Simulation summary

| formula | space group | system | observed | method | remark | highest Γ-point phonon frequency [1/cm] |
|---|---|---|---|---|---|---|
| SrBi₂S₆ | P3̄1m | uniaxial [11̄00] strain of +1% | - | r²SCAN | without LO-TO splitting | 300 |
| Zn₂SiO₄-III | - | (010)-plane biaxial strain: +0.5% | - | r²SCAN | without LO-TO splitting | 1025 |
| TiMnRhSn | F4̄3m | - | - | HISS | without LO-TO splitting | 274 |
| ZrS₂ | Fd3̄m | - | ZrS2 (1T trigonal (phase I), P-3m1): highest zone-centre phonon 332.7 cm⁻¹ (powder, Raman scattering) | GGA-PBEsol | without LO-TO splitting | 327 |